First-principles data

Formula; Space group; System; Functional; Remark; Result; measured
CsGaCdBr6; P312, trigonal; -; mBEEF; -; energy of formation -1.23 eV per atom; -
ReFe2In; Fm-3m; -; r²SCAN; -; net moment 1.40 μB per atom; -
CsRb2MnO4; I-4, tetragonal; on the lattice of CsRb2ReO4; r2SCAN+rVV10; -; net moment 0.25 μB per atom; -
NbSnS2Se2; P-3m1, trigonal; -; HSE06+D3(BJ); -; volume 20.9 Å³ per atom; -
YPt2Pd; P4/mmm, tetragonal; -; PET-OMat-S (machine-learned potential); without LO-TO splitting; top optical phonon 188 cm⁻¹; -
WCu3; Pm-3m, cubic; -; HSE; doubtful; lowest optical phonon at the zone centre (negative if imaginary) 129.1 cm⁻¹; -
CaMg3As2N6; P1, triclinic; -; r²SCAN; -; "mean electronic relative permittivity 4.513; long-wavelength refractive index (mean over directions) 2.124"; -
ordered ZnAl1.5Ga0.5O4; R-3m, rhombohedral; -; GGA-PBEsol; doubtful; hole mass (harmonic mean over directions) 0.850 m_e; -
Hf2TiSiO8; I-4m2, tetragonal; -; GGA-PBEsol; -; bulk modulus 222 GPa; -
HfPtCuSi2; I-4m2, tetragonal; -; rev-vdW-DF2; without LO-TO splitting; top optical phonon 550 cm⁻¹; -
LaRuNi; Imma, orthorhombic; -; PET-OMat-S (machine-learned potential); without LO-TO splitting; top optical phonon 225 cm⁻¹; -
CaCuSi3; I4mm; -; r2SCAN+SOC; -; density of states within about 0.2 eV of the Fermi level 0.183 states/eV per atom; -
NbRh; Pm-3m, cubic; on the lattice of MnRh; HSE; -; "density of states within about 0.2 eV of the Fermi level 1.252 states/eV per atom; mean Fermi velocity 5.303 10⁵ m/s"; -
HfPtS3Se; Cm; -; optB86b-vdW; doubtful: it includes the strain energy of another functional's geometry; energy of formation -0.97 eV per atom; -
RbK3Na2As2; P3m1; -; PET-OMat-S (machine-learned potential); without LO-TO splitting; top optical phonon 153 cm⁻¹; -
YPd2Al3; P6/mmm, hexagonal; +3% biaxial strain in the (10-10) plane; PET-OMat-S (machine-learned potential); -; volume 18.4 Å³ per atom; -
Nb3N5; Cmcm; -; r²SCAN; -; static permittivity 62.7; -
Sc2RuNi; P4/mmm, tetragonal; -; GGA-PBEsol; -; bulk modulus 138 GPa; -
In2AlP3; P-3m1; -2% biaxial strain in the (0001) plane; r²SCAN; -; strain normal to the (0001) plane 1.756 %; -
AgSO4; I-4, tetragonal; -; vdW-DF-cx+U; -; volume 13.4 Å³ per atom; -
NaPt2S3; R-3m, rhombohedral; -; PET-OMAD-S+D3(BJ) (machine-learned potential); -; volume 18.7 Å³ per atom; -
Rh2AgIn3; P4/mmm, tetragonal; -; SevenNet-l3i5 (machine-learned potential); -; "elastic constant C44 3.18 GPa; Poisson's ratio (Hill average) 0.461; longitudinal speed of sound in a polycrystal 3.425 km/s; transverse speed of sound in a polycrystal 0.924 km/s; elastic Debye temperature 118.7 K"; -
Cs2VMnF6; Fm-3m, cubic; on the lattice of Rb2VMnF6; PBEsol+U; -; lowest optical phonon at the zone centre (negative if imaginary) 85.38 cm⁻¹; -
Ba2CoAgN; P4/mmm; -; LDA; -; density of states within about 0.4 eV of the Fermi level 0.507 states/eV per atom; -
RaAuTeF; P4/nmm, tetragonal; -; HSE; -; energy of formation -1.95 eV per atom; -
Pt2CuGa; P4/mmm, tetragonal; -; HSE; -; energy of formation -0.63 eV per atom; -
ordered Ga0.5Al0.5BN2; R3m, rhombohedral; +1% biaxial strain in the (0001) plane; r2SCAN50; -; theoretical band gap 7.04 eV; -
BeMn3Se4; R3m; -; r²SCAN; not the ground state; energy of formation -0.84 eV per atom; -
GeSi4C; Cm, monoclinic; -; GGA-PBEsol; -; energy of formation 0.18 eV per atom; -
3C-SiC; F-43m; +0.5% biaxial strain in the (110) plane; PET-MAD-S 1.6 (machine-learned potential); -; "energy relative to the unstrained cell 0.930 meV/atom; mean in-plane stress, positive in tension 2.710 GPa"; -
orthorhombic tridymite (SiO2); C222_1, orthorhombic; +0.8% uniaxial strain along [100]; r²SCAN; without LO-TO splitting; top optical phonon 1260 cm⁻¹; unstrained SiO2 (rutile (stishovite), P42/mnm): highest zone-centre phonon 967 cm⁻¹ (Raman scattering)
ordered BiSbS1.5Te1.5; R-3m, rhombohedral; -; r2SCAN+D3(BJ); -; energy of formation -0.30 eV per atom; -